Simulation summary

GdScSi in I4/mmm, No. 139 by DFT-PBEsol -> formation energy -0.69 eV/atom
calcium iridate in P6<sub>3</sub>22, No. 182, +0.5% biaxial strain in the (0001) plane by DFT (r2SCAN) -> mean atomic volume 13.6 Å³/atom [experiment: unstrained CaIrO3 (Cmcm): volume = 11.30 Å³/atom (100 K, diffraction)]
ordered In<sub>0.75</sub>Al<sub>0.25</sub>As in R-3m, No. 166 by DFT (r2SCAN) -> ρ 6.391 g cm⁻³, mean nearest-neighbor separation 2.765 Å, a 3.947 Å, c lattice constant 38.77 Å, average nearest-neighbor distance at the 6-coordinate As site 2.796 Å
LaInHgTe<sub>3</sub> in Cmcm, No. 63 by DFT-PBEsol -> θ<sub>D</sub> from elastic constants 110.4 K
Ni5InP in P4/mmm by hybrid DFT (HSE06) -> electronic density of states near the Fermi level (within about 0.2 eV) 0.131 states/eV per atom
BaZrTi2O7 in C2 by hybrid DFT (HSE06) -> ρ 4.308 g cm⁻³, mean nearest-neighbor separation 1.897 Å, a 7.516 Å, b-axis length 9.119 Å, c lattice constant 4.984 Å, conventional-cell β 100.1 °
triclinic C12H8Br2AuN4 in #2, at 5 GPa by PBEsol+D3 (remark: doubtful: the average over energy may be far from the value at the Fermi level itself, and can even change the other way) -> electronic density of states near the Fermi level (within about 0.4 eV) 0.104 states/eV per atom
Cs<sub>3</sub>PSeS<sub>2</sub> in Cm, No. 8, Cm order with 33% unlike pairs by PET-MAD-S 1.6 (machine-learned potential) -> shear sound speed (polycrystalline) 1.332 km/s, θ<sub>D</sub> from elastic constants 134.5 K
Ga<sub>3</sub>BN<sub>3</sub>P in Cm, No. 8, on the lattice of Al3BN3P by DFT-PBEsol -> electronic density of states near the Fermi level (within about 0.2 eV) 0.039 states/eV per atom
AuBSe2 in I-42d by DFT-PBEsol (remark: doubtful: two programs disagree under PBEsol) -> hole effective mass (harmonic mean over directions) 0.505 m0
ZrNi<sub>2</sub>As<sub>2</sub> in I4/mmm, No. 139 by DFT (r2SCAN) -> reflectance R at λ = 589 nm 52.92 %, optical constant n at 589 nm 2.840, extinction coefficient k at 589 nm 3.064, optical constant n at 193 nm 1.788, extinction coefficient k at 193 nm 2.088
CaIrO3-type magnesium metagermanate, -1% biaxial strain in the (001) plane by MN15 -> theoretical min. direct gap 7.346 eV [experiment: unstrained MgGeO3 (Pbca): optical gap = 5.68 eV (polycrystal, 295 K, diffuse reflectance)]
Sr<sub>2</sub>TiRuO<sub>6</sub> in P4/mmm, No. 123, P4/mmm order with 67% unlike pairs by r²SCAN+D3(BJ) (remark: doubtful: it includes the strain energy of another functional's geometry) -> ΔE relative to the Fm-3m configuration 24.93 meV/atom
Rb<sub>5</sub>RhSO<sub>2</sub> in P4/mmm, No. 123 by SevenNet-l3i5+D3(BJ) (machine-learned potential) -> mean atomic volume 31.3 Å³/atom
TiWS<sub>2</sub>Se<sub>2</sub> in P-3m1, No. 164 by r²SCAN+D3(BJ) -> mean atomic volume 19.8 Å³/atom
K<sub>3</sub>NiO<sub>2</sub> in P4<sub>2</sub>/mnm, No. 136 by hybrid DFT (HSE06) -> magnetic moment per atom 0.17 μB per atom